Computed values

| crystal | symmetry | case | functional | result | experiment |
|---|---|---|---|---|---|
| hexagonal BiSeBr | P6$_{3}$mc | - | rev-vdW-DF2 | theoretical minimum direct energy gap 1.248 eV | BiSeBr (Pnma): smallest direct gap 1.54 eV (film, room-temperature photoluminescence peak) |
| BaSbAs2 | C2/m | +2.25% shear strain between [010] and [100] | r2SCAN meta-GGA | mean nearest-neighbor separation 2.719 Å; shortest Sb–neighbor distance in the first coordination shell 2.638 Å; longest Sb–neighbour distance in the first coordination sphere 2.851 Å | - |
| tetragonal Sc$_{2}$BC$_{2}$ | I4/mmm | (001) in-plane biaxial strain of +0.75% | MACE-MPA-0 (machine-learned potential) | volume per atom 12 Å3/atom | - |
| LaHfSbO6 | P312 | +1% biaxial strain in the (11-20) plane | r2SCAN meta-GGA | lattice parameter along the a axis 5.411 Å; c lattice constant 5.199 Å; volumetric mass density 6.805 g/cm³; mean nearest-neighbor separation 2.058 Å; shortest Sb–neighbor distance in the first coordination shell 1.991 Å; longest Sb–neighbour distance in the first coordination sphere 1.999 Å | - |